{"compound": "KCuWCl6", "space_group": "No. 216", "system": "cell parameters taken from KNaWCl6", "method": "DFT (PBEsol)", "calculated VBM–CBM gap [eV]": 0.00}
{"compound": "InGaAl4N6", "space_group": "No. 156", "system": "biaxial ε_∥ = +1.5%, (0001) plane", "method": "DFT (PBE)", "calculated VBM–CBM gap [eV]": 1.62}
{"compound": "wurtzite-derived orthorhombic ZnSnN2", "space_group": "No. 33", "method": "SCAN", "calculated VBM–CBM gap [eV]": 0.33}
{"compound": "wurtzite GaP", "space_group": "P63mc", "experimental value": "GaP (P63mc): band gap 2.19 eV (nanostructure, film, 10 K, photoluminescence excitation)", "method": "GW (G0W0@PBE)", "calculated VBM–CBM gap [eV]": 1.91}